First-principles data

compound & space group & theory & result & expt. \\
\hline
Hf$_{3}$NiPt$_{2}$AlSnSb & Imm2, no. 44 & DFT (r2SCAN) & formation energy from the elements -0.91 eV/atom & - \\
Li$_{4}$Ti$_{5}$O$_{12}$ & Imma, no. 74 & hybrid DFT (HSE06) & calculated smallest direct gap 4.31 eV; ρ 3.51 g/cm3 & Li4Ti5O12 (alloy, Fd-3m): band gap = 3.14 eV (film, 295 K, spectroscopic ellipsometry); Li4Ti5O12 (spinel, Fd-3m): density = 3.5 g/cm³ \\